Calculated properties

formula  space group  case  theory  remark  result  experiment
α-zinc phosphide  -  +0.8% axial strain in the [100] direction  DFT (PBE)  -  c 11.37 Å; theoretical density 4.545 g/cm3; mean nearest-neighbor separation 2.369 Å; shortest bond length from Zn to its first coordination sphere 2.336 Å; d_max from Zn to its first coordination shell 2.618 Å; strain averaged over the two transverse directions -0.204 %  unstrained Zn3P2 (tetragonal, P42/nmc): a = 8.113, c = 11.473 Å, density 4.55 g/cm³ (286 K)
Co3Ni4Cu  P3m1, #156  biaxially strained by -3% in the (10-10) plane  DFT (PBEsol)  -  c 15.61 Å; theoretical density 9.717 g/cm3; mean nearest-neighbor separation 2.381 Å; shortest bond length from Cu to its first coordination sphere 2.383 Å; d_max from Cu to its first coordination shell 2.487 Å; strain perpendicular to the (10-10) plane 2.646 %  -
Sc4InN5  R-3m  -1% uniaxial strain along [11-20]  DFT-LDA  -  c 38.60 Å; theoretical density 5.442 g/cm3; mean nearest-neighbor separation 2.217 Å; shortest bond length from Sc to its first coordination sphere 2.198 Å; d_max from Sc to its first coordination shell 2.242 Å; strain averaged over the two transverse directions 0.217 %  -
Mo6AgS8 Chevrel phase  -  +0.75% axial strain in the [1-100] direction  DFT (PBE)  -  c 10.81 Å; theoretical density 5.615 g/cm3; mean nearest-neighbor separation 2.422 Å; shortest bond length from S to its first coordination sphere 2.403 Å; d_max from S to its first coordination shell 2.478 Å; strain averaged over the two transverse directions -0.214 %  unstrained Mo6AgS8 (rhombohedral, R-3): a = 9.32, c = 10.83 Å (hexagonal axes)
cadmium chloride (CdCl2)  R-3m, #166  -1.5% axial strain in the [1-100] direction  PBE+D3(BJ)  -  c 17.55 Å; theoretical density 4.077 g/cm3; mean nearest-neighbor separation 2.637 Å; shortest bond length from Cd to its first coordination sphere 2.637 Å; d_max from Cd to its first coordination shell 2.659 Å; strain averaged over the two transverse directions 0.511 %  unstrained CdCl2 (CdCl2 type, R-3m): a = 3.85, c = 17.46 Å; unstrained CdCl2 (R-3m): density 4.047 g/cm³ (298 K, specific gravity)
Zn3InAlO6  R3m, #160  -2.4% axial strain in the [1-100] direction  DFT (PBEsol)  -  c 41.59 Å; theoretical density 5.745 g/cm3; mean nearest-neighbor separation 1.948 Å; shortest bond length from O to its first coordination sphere 1.858 Å; d_max from O to its first coordination shell 2.184 Å; strain averaged over the two transverse directions 0.825 %  -
Cs6AuCuO2  P-6m2, #187  biaxially strained by -1% in the (0001) plane  DFT (PBEsol)  doubtful  c 6.970 Å; strain perpendicular to the (0001) plane 0.093 %  -
GaAl2N3  P3m1  +1.5% biaxial strain in the (10-10) plane  DFT (PBEsol)  -  c 7.765 Å; theoretical density 4.170 g/cm3; mean nearest-neighbor separation 1.913 Å; shortest bond length from N to its first coordination sphere 1.907 Å; d_max from N to its first coordination shell 1.976 Å; strain perpendicular to the (10-10) plane -0.925 %  -
EuPd2Sn2  P4/nmm, #129  biaxially strained by +1.5% in the (100) plane  DFT (PBEsol)  -  c 10.85 Å; theoretical density 9.002 g/cm3; mean nearest-neighbor separation 2.791 Å; shortest bond length from Eu to its first coordination sphere 3.431 Å; d_max from Eu to its first coordination shell 3.628 Å; strain perpendicular to the (100) plane -1.965 %  unstrained EuPd2Sn2 (P4/nmm): a = 4.624, c = 10.458 Å (single crystal, single-crystal X-ray diffraction)
AlInGa2Sb4  Pm, #6  biaxially strained by +1.6% in the (001) plane  DFT (PBE)  doubtful: the k-mesh, or the interpolation on it, may be too coarse  c 8.876 Å; theoretical density 4.934 g/cm3; mean nearest-neighbor separation 2.728 Å; shortest bond length from In to its first coordination sphere 2.856 Å; d_max from In to its first coordination shell 2.867 Å; strain perpendicular to the (001) plane -1.010 %  -
Mg2HgZnO4  P4/mmm  +0.5% biaxial strain in the (100) plane  DFT (r2SCAN)  -  c 4.488 Å; theoretical density 6.991 g/cm3; mean nearest-neighbor separation 2.225 Å; shortest bond length from Mg to its first coordination sphere 2.225 Å; d_max from Mg to its first coordination shell 2.252 Å; strain perpendicular to the (100) plane -0.695 %  -
Sr6PbSnO2  P4/mmm, #123  -2% axial strain in the [100] direction  DFT-LDA  -  c 10.13 Å; theoretical density 5.783 g/cm3; mean nearest-neighbor separation 2.709 Å; shortest bond length from O to its first coordination sphere 2.472 Å; d_max from O to its first coordination shell 2.536 Å; strain averaged over the two transverse directions 0.419 %  -
Hg4SeTe3  P3m1, #156  -  DFT (PBE)  doubtful  c 15.20 Å  -
TaNbCN  R3m, #160  biaxially strained by -1.5% in the (11-20) plane  DFT-LDA  -  c 15.06 Å; theoretical density 11.89 g/cm3; mean nearest-neighbor separation 2.144 Å; shortest bond length from Ta to its first coordination sphere 2.125 Å; d_max from Ta to its first coordination shell 2.228 Å; strain perpendicular to the (11-20) plane 1.063 %  -
Sn6GeSi9  R3m, #160  -1.5% axial strain in the [11-20] direction  DFT (PBE)  -  c 82.58 Å; theoretical density 4.160 g/cm3; mean nearest-neighbor separation 2.473 Å; shortest bond length from Si to its first coordination sphere 2.360 Å; d_max from Si to its first coordination shell 2.586 Å; strain averaged over the two transverse directions 0.363 %  -
Sr2HfSnO6  P4/m  -0.8% uniaxial strain along [100]  DFT (PBE)  -  c 4.186 Å; theoretical density 6.827 g/cm3; mean nearest-neighbor separation 2.189 Å; shortest bond length from Sn to its first coordination sphere 2.063 Å; d_max from Sn to its first coordination shell 2.093 Å; strain averaged over the two transverse directions 0.200 %  -